We ran LDA on M'-type yttrium tantalate and found that its volume is 11.8 Å^3/atom. When it is measured, the volume is 12.21 Å³/atom (diffraction).